Computed values

Crystal	Symmetry	Case	lab value	Functional	Remark	Result
ordered Ge0.5Si0.5O2	No. 65	+2% biaxial strain parallel to (001), zero out-of-plane strain	-	rigid-ion Morse (force field)	-	lowest zone-center optical phonon frequency (negative if imaginary) 175.3 1/cm
Al2NP	No. 160	-	-	LDA	-	modulus of rigidity (Hill average) 58.86 GPa; Young's modulus (Voigt–Reuss–Hill average) 150.8 GPa; second-order elastic constant C11 188.9 GPa; second-order elastic constant C12 63.13 GPa; second-order elastic constant C13 66.42 GPa; second-order elastic constant C33 280.4 GPa
Co3NiSi2	No. 38	-	-	GGA-PBE	-	DOS within ~0.2 eV of E_F 0.877 states/eV per atom; spin polarization P close to the Fermi level -29.77 %; maximum atom-resolved spin moment 0.790 μB
Sn7Si9	R3m	-	-	SevenNet-l3i5 (machine-learned potential)	-	second-order elastic constant C44 21.76 GPa
ordered In0.5Al0.5P	No. 156	uniaxial strain ε = +1% along [1-100]	In0.5Al0.5P (alloy, F-43m): smallest direct gap = 2.69 eV (film, 5 K)	GGA-PBEsol	-	calculated minimum direct energy gap 1.236 eV
TiTaN2	No. 123	-	-	GGA-PBE	-	mean atomic volume 10.3 A^3/atom
P	Cmce	+0.5% biaxial strain in the (010) plane	unstrained P (Cmce): volume = 19.03 Å³/atom (293 K, diffraction)	PBE+D3(BJ)	-	mean atomic volume 17.8 A^3/atom
CaTiCo10	No. 191	-	-	r²SCAN	doubtful	magnetization M 1.29 μB/atom
Ge4Si5C3	No. 156	at p = 4 GPa	-	r2SCAN+D3(BJ)	-	mean atomic volume 16.2 A^3/atom
Ge2Si	No. 119	-	-	SevenNet-0 (machine-learned potential)	-	mean atomic volume 22.4 A^3/atom
Ca3Ag3PSb2	No. 174	lattice fixed to that of Ca3Ag3PAs2	-	PET-OMat-S (machine-learned potential)	-	modulus of rigidity (Hill average) 39.20 GPa; Young's modulus (Voigt–Reuss–Hill average) 102.0 GPa; second-order elastic constant C11 128.2 GPa; second-order elastic constant C12 50.75 GPa; second-order elastic constant C13 70.80 GPa; second-order elastic constant C33 127.8 GPa
ScNbSn4	No. 97	+0.75% (110) biaxial strain	-	GGA-PBEsol	-	DOS within ~0.2 eV of E_F 0.750 states/eV per atom; E_strained − E_unstrained 1.116 meV atom⁻¹; direction-averaged in-plane stress σ_ip (positive for tension) 1.079 GPa
Pd3Ni3GeSi2	P-6	-2% biaxial strain in the (0001) plane	-	WC	-	calculated energy band gap 0.00 eV
Ba3Fe2Ge4O14	No. 5	-	-	PBE+U	-	calculated E_CBM − E_VBM over the mesh k-points only (may exceed the true E_g, taken as 0 if below 0.1 eV) 2.25 eV
beta-MnO2	P42/mnm	-1% uniaxial strain along [001]	unstrained MnO2 (P42/mnm): volume = 9.26 Å³/atom (diffraction)	MACE-MPA-0 (machine-learned potential)	-	mean atomic volume 9.7 A^3/atom
Sn3S2Se	No. 12	uniaxial strain ε = +2% along [001]	-	rev-vdW-DF2	doubtful: the gap is so narrow that the bands may be inverted	m_e* 0.23 m_e
Ga3Al3N5P	P3m1	+0.5% uniaxial strain along [1-100]	-	GGA-PBE	-	calculated energy band gap 0.00 eV
InCu7O4	No. 10	-	-	PBE+D3(BJ)	-	mean atomic volume 14.2 A^3/atom
forsterite (Mg2SiO4)	-	at p = 4.5 GPa	Mg2SiO4 (forsterite, olivine, Pnma) at ambient pressure: band gap = 8.8 eV (approximate)	HSE06@PBE	-	calculated energy band gap 6.87 eV
ordered Sn0.1Si0.9	No. 160	-	-	MACE-MPA-0 (machine-learned potential)	-	lowest zone-center optical phonon frequency (negative if imaginary) 55.46 1/cm
WO3	P4/nmm	-	-	AM05	-	modulus of rigidity (Hill average) 95.58 GPa; Young's modulus (Voigt–Reuss–Hill average) 241.5 GPa; second-order elastic constant C11 344.0 GPa; second-order elastic constant C12 199.6 GPa; second-order elastic constant C13 92.28 GPa
ordered Sr0.5Ca0.5MgH4	No. 164	-	-	PET-OMat-S (machine-learned potential)	-	mean atomic volume 16.7 A^3/atom
WMoO6	Pmm2	-1.5% biaxial strain in the (001) plane	-	SevenNet-0 (machine-learned potential)	-	E_strained − E_unstrained 8.741 meV atom⁻¹; direction-averaged in-plane stress σ_ip (positive for tension) -6.265 GPa
CuAu-ordered GaAs0.5P0.5	No. 115	-	GaAs0.5P0.5 (alloy, F-43m): band gap = 2.0 eV (300 K)	GW (G₀W₀@LDA)	-	calculated energy band gap 1.60 eV
AlPO4	No. 82	uniaxial strain ε = -1.2% along [110]	-	MACE-MPA-0 (machine-learned potential)	-	lowest zone-center optical phonon frequency (negative if imaginary) 110.0 1/cm
HfMn	No. 187	-	-	GGA-PBE	not the ground state	mean atomic volume 18.3 A^3/atom
ZnSiN2	No. 160	-1.6% (0001) biaxial strain	-	PBE0@PBE	-	calculated minimum direct energy gap 2.836 eV
Ge3Si2C3	No. 38	-	-	PET-OMAD-S (machine-learned potential)	-	mean atomic volume 14.1 A^3/atom
AuAg2Pb2	Cmce	-	-	GGA-PBE	doubtful	DOS within ~0.2 eV of E_F 0.330 states/eV per atom
Zn3InAlO6	No. 160	-	-	HSE03	-	calculated energy band gap 2.87 eV
Mg3Zn5O8	Pm	-	-	GGA-PBE	-	shortest O nearest-neighbour distance 1.981 angstrom; longest O bond length in the first coordination shell 2.022 angstrom
CoCu	No. 12	-	-	r²SCAN	-	DOS within ~0.2 eV of E_F 0.722 states/eV per atom; spin polarization P close to the Fermi level -65.32 %; maximum atom-resolved spin moment 1.946 μB